Calculated properties

When Mg2ZnO3 (#164) is calculated with BLYP, the V/N is 10.1 Å3/atom. We ran PBE+D3(BJ) on Zn3In2S6 (#156) (+3.6% biaxial strain parallel to (0001), zero out-of-plane strain) and found that its average distance from each atom to its closest neighbor is 2.424 Å, its shortest In–neighbor distance in the first coordination shell is 2.490 Å and its maximum distance from In to its first-shell neighbors is 2.724 Å. We ran PBE on CoAg2Al2 (#166) (alternating spin-up and spin-down (0001) planes) and found that its V/N is 15.2 Å3/atom. When ordered Sn0.5Ge0.25Si0.25 (#160) is calculated with PBEsol, the E_f is 0.17 eV per atom. We ran PBE on Zr3CN2 (#164) and found that its average DOS within approximately ±0.2 eV of the Fermi level is 0.309 states/eV per atom. When TiSiO4 (#216) (applied [110]–[001] shear of +2.4%) is calculated with PW91 (remark: doubtful), the directional harmonic mean hole mass ⟨1/m_h*⟩⁻¹ is 1.580 m_e. We ran PBE on TiTaW2Co12 (#38) and found that its average DOS within approximately ±0.4 eV of the Fermi level is 0.932 states/eV per atom. We ran LDA on AuScZr2O6 (#25) and found that its theoretical band-gap energy is 1.43 eV. We ran PBE on PdTe2 (P-3m1) (-1% biaxial strain in the (0001) plane) and found that its out-of-plane strain normal to (0001) is 1.115 %. When B2 TiRu (Pm-3m) (-0.8% biaxial strain in the (110) plane) is calculated with LDA, the average DOS within approximately ±0.2 eV of the Fermi level is 0.275 states/eV per atom and the average Fermi velocity is 6.732 10⁵ m/s. We ran PBE on Sr2InTaO6 (#123) (remark: doubtful) and found that its directional harmonic mean hole mass ⟨1/m_h*⟩⁻¹ is 0.632 m_e. When SrFe2HfO6 (#146) is calculated with optB88-vdW (remark: doubtful: it includes the strain energy of another functional's geometry), the E_f is -2.59 eV per atom. When InGa4AlAs6 (#156) is calculated with PET-OMat-S (machine-learned potential), the Voigt–Reuss–Hill shear modulus is 33.81 GPa, the aggregate Young's modulus Y (VRH) is 84.75 GPa, the elastic stiffness coefficient c11 is 104.7 GPa, the elastic stiffness coefficient c12 is 38.51 GPa, the elastic stiffness coefficient c13 is 26.22 GPa and the elastic stiffness coefficient c33 is 124.6 GPa. When CdZnSi2O6 (R3) is calculated with PBE, the theoretical smallest direct gap is 3.235 eV. We ran MACE-MPA-0 (machine-learned potential) on Pt2Hg2O7 (#227) and found that its E_f is -0.56 eV per atom. We ran SevenNet-l3i5 (machine-learned potential) on PbTiO2Te (#123) (remark: without LO-TO splitting) and found that its highest phonon wavenumber at q = 0 (without LO–TO splitting) is 295 1/cm. When CuCr4VS8 (#216) (+3% biaxial strain parallel to (001), zero out-of-plane strain) is calculated with MACE-MPA-0 (machine-learned potential) (remark: not the ground state), the energy difference ΔE with respect to the unstrained lattice is 17.18 meV per atom and the average of the two in-plane principal stresses (tension taken as positive) is 4.856 GPa. When LiH (#225) is calculated with PBEsol, the V/N is 7.8 Å3/atom. Experimentally, it has a volume of 8.16 Å³/atom (diffraction). We ran PBE on TiMo2Co2Si3 (#63) (at 6 gigapascals) and found that its maximum distance from Mo to its first-shell neighbors is 3.131 Å and its relative volume variation is -2.649 %. When TiMoSe2Te2 (Pm) is calculated with PBE+D3(BJ), the E_f is -0.56 eV per atom. We ran LDA on NaInCl4 (P3m1) and found that its E_f is -1.26 eV per atom. When Cd3HgS4 (P3m1) (-2% uniaxial strain along [11-20]) is calculated with PBEsol, the theoretical band-gap energy is 0.45 eV. When V3PdZn8 (P4/mmm) is calculated with PBEsol (remark: not the ground state; doubtful: it includes the strain energy of another functional's geometry), the E_f is -0.08 eV per atom. We ran GW (G₀W₀@PBEsol) on ZrTiO4 (P-4m2) and found that its theoretical band-gap energy is 3.97 eV. As measured, ZrTiO4 (alloy, Pbcn) has a band gap of 3.65 eV (diffuse reflectance at room temperature). We ran BLYP on a sheet of VCl3 and found that its work function is 5.86 eV. When Fe3Co2Pt (#74) (-0.5% (001) biaxial strain) is calculated with PBE, the average DOS within approximately ±0.4 eV of the Fermi level is 0.912 states/eV per atom, the spin polarization near E_F is -62.30 %, the highest spin moment of any atom is 2.808 Bohr magnetons, the energy difference ΔE with respect to the unstrained lattice is 0.606 meV per atom and the average of the two in-plane principal stresses (tension taken as positive) is -1.458 GPa. We ran PBE on Ti2V2Si3Ge (#25) (ε_[001] = +1.5%, uniaxial) and found that its V/N is 14.4 Å3/atom. We ran HSE06@PBE on In2GaAlN4 (#156) (P3m1 ordered phase, 30% dissimilar pairs) and found that its theoretical band-gap energy is 1.57 eV. We ran PBE on GeSb2P2I2 (#160) and found that its theoretical band-gap energy is 0.00 eV. When Zr3HfTi4Si8 (#25) is calculated with MACE-MPA-0 (machine-learned potential) (remark: without LO-TO splitting), the highest phonon wavenumber at q = 0 (without LO–TO splitting) is 373 1/cm. When Sn3Hf3N8 (Imm2) is calculated with MACE-MPA-0 (machine-learned potential), the lowest zone-center optical phonon frequency (negative if imaginary) is 41.91 1/cm. We ran LDA on TaWSe4 (Cmmm) and found that its average DOS within approximately ±0.2 eV of the Fermi level is 0.665 states/eV per atom.